Calculated properties

Cu12As4S13 in I-43m by GGA-PBEsol → density of electronic states g(E) within roughly 0.4 eV on either side of the Fermi level 0.339 states/eV per atom
TiSiN2O in Cc by GGA-PBEsol (remark: doubtful) → me* 3.73 m_e
alpha-quartz SiO2 in P3221, -1.2% biaxial strain in the (0001) plane by HSE06@PBE → theoretical bandgap 7.74 eV; vs experimental value: unstrained SiO2 (quartz, P3121): band gap 9.0 eV (approximate)
W2MoReTe8 in Pm, +1.6% biaxial strain in the (001) plane by r²SCAN → theoretical bandgap 0.00 eV
Cd2SeTe in P-4m2 by Stillinger-Weber (force field) → volume 30.7 Å³ per atom
cubic perovskite SrNbO3 in Pm-3m, under uniaxial strain of +2% in the [001] direction by revTPSS → theoretical bandgap 0.00 eV
Ge2Si3C3Sn2 in R3m by GGA-PBEsol → length of lattice vector a 3.590 angstrom, unit-cell parameter c 44.65 angstrom, ρ 5.028 g cm⁻³, average nearest-neighbor distance 2.096 angstrom, minimum first-shell distance around Sn 2.182 angstrom, longest Sn bond length in the first coordination shell 2.197 angstrom
ScGa2AlO6 in R3, under +1.2% shear between [11-20] and [1-100] by GGA-PBE → theoretical bandgap 3.81 eV
FeB-type HfSi, under uniaxial strain of +1% in the [100] direction by rev-vdW-DF2 → volume 17.1 Å³ per atom; vs experimental value: unstrained HfSi (Pnma): volume 16.97 Å³/atom (diffraction)
AgLiO in P4/mmm, P = 2.5 GPa by GGA-PBEsol → volume 11.4 Å³ per atom
WMoCo6 in P-6m2, at 20 GPa by CHGNet 0.3.0 (machine-learned potential) → volume 10.8 Å³ per atom
HfTaSi2 in P4/mmm by PET-OMat-S (machine-learned potential) → formation energy per atom -0.30 eV/atom